At the GGA-PBEsol level, MgZrN2 in Pnma shows a volume of 13.1 Å³/atom.

At the r²SCAN level, SrMo2O4 in I41/amd shows a volume of 13.0 Å³/atom.

At the GGA-PBEsol level, AuHg2BSe4 in I-4 shows a volume of 23.4 Å³/atom.

According to GGA-PBEsol, LiC2S2 in C2/m has a volume of 18.0 Å³/atom.

According to revTPSS, Ti2Rh in I4/mmm (-1% uniaxial strain along [001]) has a volume of 14.9 Å³/atom.

According to GGA-PBEsol, chalcopyrite AgTlSe2 in I-42d has a volume of 28.4 Å³/atom. In the lab, AgTlSe2 (P-31m) shows a volume of 28.01 Å³/atom (diffraction).

According to GGA-PBEsol, L10 ZnPt has a volume of 14.0 Å³/atom. In experiments on it, the volume is 14.40 Å³/atom (diffraction).

According to r2SCAN+D3(BJ), SeS2 in C2 has a volume of 25.6 Å³/atom.

According to SCAN+rVV10, KCdF2Br in P4/mmm has a volume of 21.5 Å³/atom.

At the r2SCAN+rVV10 level, Zr2AgAl in Cmmm shows a volume of 19.2 Å³/atom.

According to r2SCAN+SOC, Y2C in P63/mmc has a volume of 23.3 Å³/atom. As measured, Y2C (R-3m) has a volume of 22.71 Å³/atom (diffraction).

At the GGA-PBEsol level, SrZrF6 in Fm-3m (remark: doubtful) shows a volume of 21.5 Å³/atom.

According to r²SCAN, ZrSi2C3 in Imm2 (-1.2% biaxial strain in the (100) plane) has a volume of 11.9 Å³/atom.

At the MACE-MPA-0 (machine-learned potential) level, YCoAl5 in P4/mmm (+1% uniaxial strain along [100]) shows a volume of 17.3 Å³/atom.

At the GGA-PBEsol level, NbW5 in P-3m1 shows a volume of 15.9 Å³/atom.

According to LDA, PtSSe in P3m1 (remark: doubtful: it relaxed to a cell whose proportions differ from the given one's by over 8%) has a volume of 17.8 Å³/atom.